crystal	symmetry	system	method	remark	result	measured
tetragonal nickel tantalate	P4_2/mnm, #136	-	HSE06 hybrid DFT	-	calculated widest gap near the Fermi level 4.274 eV; calculated gap between filled and empty levels 4.274 eV; largest spin moment on one atom 1.755 μB	ordered moment = 1.93 μB (for Ni, at 2 K, by neutron diffraction, on a powder)
antiperovskite rubidium auride oxide	Pm-3m, #221	neutral Ar interstitial defect, 40-atom simulation cell	HSE06 hybrid DFT	-	calculated widest gap near the Fermi level 0.977 eV; calculated gap between filled and empty levels 0.977 eV	-
orthorhombic trivanadium heptoxide	Pmmn, #59	neutral vanadium-site vacancy (8-fold site), 40-atom simulation cell	vdW-DF	-	calculated widest gap near the Fermi level 1.407 eV; calculated gap between filled and empty levels 1.407 eV	-
CaCu2S2	P-3m1	Se substituting for S, 1 in 18	HSE06 hybrid DFT	-	calculated widest gap near the Fermi level 2.398 eV; calculated gap between filled and empty levels 2.398 eV	-
orthorhombic MnZn2PN4	Fmm2, #42	Sn substitutional on P, 1 out of 4	PBE0	doubtful	calculated widest gap near the Fermi level 0.748 eV; net spin moment of the cell 0.250 μB; largest spin moment on one atom 3.906 μB	-
tetragonal ZnCu2GeTe4	I-4, #82	Na substitutional on Cu (site 2 of 2), 1 out of 8	HSE06 hybrid DFT	doubtful	calculated widest gap near the Fermi level 0.835 eV	-
Cd3HgSe2Te2	Cmm2	S substituting for Te, 1 in 8	LAK	-	calculated widest gap near the Fermi level 0.696 eV; calculated gap between filled and empty levels 0.696 eV	-
orthorhombic Zn2HgS2Te	Imm2, #44	Ag substitutional on Hg, 1 out of 5	HSE06 hybrid DFT	-	calculated widest gap near the Fermi level 0.669 eV; calculated gap between filled and empty levels 0.000 eV	-
cubic MnSc2S4	Fd-3m, #227	neutral Sc on the Mn site, 28-atom simulation cell	DFT (PBEsol)	not the ground state; doubtful: the moment doesn't fit the electron count, so bands are partly filled on this k-mesh	calculated widest gap near the Fermi level 0.522 eV; calculated gap between filled and empty levels 0.000 eV	-
Zn7S3Se4	R3m	Cl substituting for Se (site 2 of 4), 1 in 12	HSE06 hybrid DFT	-	calculated widest gap near the Fermi level 2.093 eV; calculated gap between filled and empty levels 0.000 eV	-
Mg2LaZnP3	P63/mmc	-	HISS	-	calculated widest gap near the Fermi level 1.336 eV; calculated gap between filled and empty levels 1.336 eV	-
wolframite-type NiMoO4	P2/c	Ca substituting for Mo, 25% Ca	HSE06 hybrid DFT	not the ground state	calculated widest gap near the Fermi level 1.620 eV; calculated gap between filled and empty levels 1.620 eV; net spin moment of the cell 4 μB; largest spin moment on one atom 1.037 μB	undoped NiMoO4 (P2/c): band gap = 1.7 eV (polycrystal, 295 K, optical reflectance edge)
cubic perovskite strontium metasilicate	-	-	DD-PBE0+SOC	-	calculated widest gap near the Fermi level 5.714 eV; calculated gap between filled and empty levels 5.714 eV	-
cubic silver tetracyanoborate	P-43m, #215	Ga substitutional on B, 1 out of 4	DD-RSH-CAM	-	calculated widest gap near the Fermi level 8.972 eV; calculated gap between filled and empty levels 8.972 eV	-
triclinic Al4GaBP6	P1, #1	Pb substitutional on Al (site 2 of 4), 1 out of 8	WC	-	calculated widest gap near the Fermi level 0.347 eV; calculated gap between filled and empty levels 0.000 eV	-
triclinic P2S7	P-1, #2	neutral S-site vacancy (site 1 of 7), 36-atom simulation cell	TPSSh	-	calculated widest gap near the Fermi level 2.530 eV; calculated gap between filled and empty levels 2.530 eV	-